Computed values

Task: estimate the DFT (r2SCAN) result for Au1 Co1 Cu1 Ni2 in #99 (biaxially strained by +1.6% in the (001) plane).
Answer: density of states within about 0.2 eV of the Fermi energy 0.863 states/eV per atom, spin polarisation near the Fermi level -64.19 %, maximum site-projected spin moment 2.071 μB, total energy per atom referenced to zero strain 1.315 meV atom⁻¹ and mean biaxial stress (tension positive) 1.079 GPa

Task: estimate the SevenNet-l3i5 (machine-learned potential) result for Cd1 Pb3 S1 Se3 in #71 (Imm2 ordered phase, 42% dissimilar pairs).
Answer: polycrystalline transverse sound velocity 1.527 km s⁻¹ and Debye temperature from elastic constants 167.2 K

Q: What does DFT (r2SCAN) give for Ba1 Ca1 Cu4 O6 in #11 (at the lattice parameters of CaPbCu4O6)?
A: The average nearest-neighbour interatomic distance is 1.938 Å and the avg. NN distance at the Ba site (6 neighbors) is 2.623 Å.

Q: What does r2SCAN+D3(BJ) give for Br1 I2 in #5 ([100] axis strained uniaxially by +0.5%)?
A: The CBM effective mass is 0.77 m_e.

Q: What does GW (G0W0 from HSE06) give for HfAl2F8 in C2/m (+2% biaxial strain in the (010) plane)?
A: The calculated direct gap Eg,dir is 6.738 eV.

Q: What does PBE0@PBE give for indium fluoride (InF3) in #167 ((0001) biaxial strain, ε∥ = +1.5%, ε⊥ = 0)?
A: The calculated energy band gap is 7.05 eV.
In experiments on unstrained InF3 (R-3c), the band gap is 8.2 eV.

Q: What does rVV10 give for C6H15N3O7 in P21 (at 2 GPa)?
A: The unit-cell edge length a is 7.246 Å, the lattice parameter b is 5.359 Å, the c-axis length is 12.57 Å, the mass density is 1.646 g/cm^3, the average nearest-neighbour interatomic distance is 1.130 Å and the shortest bond length from O to its first coordination sphere is 1.097 Å.
As measured, C6H15N3O7 (P21) has a = 7.851, b = 5.441, c = 12.806 Å (X-ray diffraction, on the paper's own axes).

Q: What does hybrid DFT (HSE06) give for GeSi3O8 in Cmmm?
A: The calculated direct gap Eg,dir is 5.986 eV.

Task: estimate the DFT (r2SCAN) result for KYbSe2 in P63/mmc.
Answer: volume 28.0 Å3/atom
Measurements on KYbSe2 (R-3m) find a volume of 27.68 Å³/atom (293 K, diffraction).

Task: estimate the DFT (r2SCAN) result for IrRh6In in P4/mmm (+1.5% uniaxial strain along [001]).
Answer: volume 14.6 Å3/atom

Q: What does PET-OMat-S (machine-learned potential) give for Mo2WSi3C6 in P3m1?
A: The E_form is 0.15 eV per atom.

Task: estimate the PET-MAD-S 1.6 (machine-learned potential) result for C2 Ge2 Ta3 Ti1 in #156.
Answer: volume 13.9 Å3/atom

Task: estimate the DFT (LDA) result for FeCo10Ni in Pmm2 (at 20 GPa).
Answer: net spin moment 1.17 μB per atom

Task: estimate the DFT (r2SCAN) result for Hf1 Pd1 S6 Zr1 in #1 (biaxially strained by -2% in the (010) plane).
Answer: CBM effective mass 0.70 m_e

Q: What does DFT (LDA) give for Hf1 In1 Zr2 in #123?
A: The E_form is -0.30 eV per atom.

Task: estimate the vdW-DF3-opt2 result for Au1 Ti5 in #123.
Answer: density of states within about 0.2 eV of the Fermi energy 1.215 states/eV per atom

Q: What does PET-OMat-S (machine-learned potential) give for Al3 As7 In2 Sb2 in #160?
A: The volume is 28.4 Å3/atom.

Task: estimate the DFT (PBEsol) result for ZrRuSi in P-62m (+2.4% shear strain between [1-100] and [0001]).
Answer: density of states within about 0.2 eV of the Fermi energy 0.464 states/eV per atom, total energy per atom referenced to zero strain 3.598 meV atom⁻¹ and shear component of the stress tensor 3.082 GPa

Task: estimate the DFT (r2SCAN) result for Ni3 P4 Pd1 Ti2 Zr1 in #6 (biaxially strained by +3% in the (001) plane).
Answer: density of states within about 0.4 eV of the Fermi energy 0.420 states/eV per atom, total energy per atom referenced to zero strain 20.17 meV atom⁻¹ and mean biaxial stress (tension positive) 7.434 GPa

Task: estimate the DFT (PBEsol) result for Hf1 Mn1 O4 in #14.
Answer: volume 10.7 Å3/atom

Q: What does CAM-B3LYP give for Br1 Cd1 Cl2 Rb1 in #123?
A: The calculated direct gap Eg,dir is 6.012 eV, the G_Hill is 13.87 GPa, the isotropic Young's modulus in the Voigt–Reuss–Hill (VRH) scheme is 36.43 GPa, the elastic stiffness c11 is 59.14 GPa, the elastic stiffness c12 is 22.11 GPa and the elastic stiffness c13 is 19.43 GPa.

Task: estimate the DFT (PBEsol) result for Mn3 Si4 in #139 (collinear AFM, moments changing sign from one (100) plane to the next).
Answer: net spin moment 0.00 μB per atom

Q: What does r2SCAN+D3(BJ) give for C2 In2 Ti1 V3 in #156?
A: The E_form is -0.55 eV per atom.

Task: estimate the SevenNet-0 (machine-learned potential) result for Co2 Mn1 Pt5 in #65 (remark: without LO-TO splitting).
Answer: highest optical phonon frequency at Γ 185 cm-1